DFT results

Crystal	Space group	Case	Functional	Remark	Result	experiment
AgCuHgGeS$_4$	I$\bar{4}$	$\mathrm{Pt_{Cu}}$, 1 in 4	HSE	-	theoretical widest gap near the Fermi level 0.242 eV; theoretical gap between filled and empty levels 0.000 eV	-
InGa3PSb3	Amm2	Bi substituting for Sb (next to 3 Ga and 1 In), 1 in 12	evGW@r²SCAN	-	theoretical widest gap near the Fermi level 0.409 eV; theoretical gap between filled and empty levels 0.409 eV	-
keatite (silica)	-	$\mathrm{Al_{Si}}$ (site 1 of 2), 1 in 12	PBEsol+D3(BJ)	-	theoretical widest gap near the Fermi level 5.492 eV; theoretical gap between filled and empty levels 0.000 eV	undoped SiO2 (phase not stated): band gap = 9.0 eV (indirect)
InAl$_4$N$_5$	Imm2	$\mathrm{Al_{i}}^{×}$, 50-atom cell	TM	-	theoretical widest gap near the Fermi level 1.701 eV; theoretical gap between filled and empty levels 0.000 eV	Al0.8In0.2N (alloy, P63mc): band gap = 4.24 eV (film, along c, 300 K, spectroscopic ellipsometry)
In2Al3Sb5	I-4m2	-	BEEF-vdW	-	theoretical widest gap near the Fermi level 0.675 eV; theoretical gap between filled and empty levels 0.675 eV	-
Cd$_2$Ge$_2$P$_3$As	C2	$\mathrm{Si_{As}}$, 1 in 4	r²SCAN0	doubtful	theoretical widest gap near the Fermi level 1.187 eV	-
hexagonal magnesium boron nitride	-	$\mathrm{Ge_{Mg}}$ (4-fold site), 1 in 24	DFT-LDA	-	theoretical widest gap near the Fermi level 0.395 eV; theoretical gap between filled and empty levels 0.395 eV	-
InGa$_2$AlAs$_4$	I$\bar{4}$2m	-	r²SCAN0	-	theoretical widest gap near the Fermi level 2.205 eV; theoretical gap between filled and empty levels 2.205 eV	-
Ge3Si	C2	As substituting for Si (next to 3 Ge and 1 Si), 1 in 6	rSCAN	-	theoretical widest gap near the Fermi level 0.693 eV; theoretical gap between filled and empty levels 0.000 eV	-
Rb2ZnAsH	P21/m	neutral Rb vacancy (17-fold site), 30-atom cell	GGA-PBEsol	-	theoretical widest gap near the Fermi level 1.565 eV; theoretical gap between filled and empty levels 0.000 eV	-
KTl$_2$Br$_3$	C2/m	$\mathrm{Cl_{Br}}$ (site 2 of 2), 1 in 15	N12-SX	-	theoretical widest gap near the Fermi level 3.810 eV; theoretical gap between filled and empty levels 3.810 eV	-
Nb3Sb2Te5	I-43m	W substituting for Nb, 1 in 12	r²SCAN	-	theoretical widest gap near the Fermi level 0.971 eV; theoretical gap between filled and empty levels 0.000 eV	-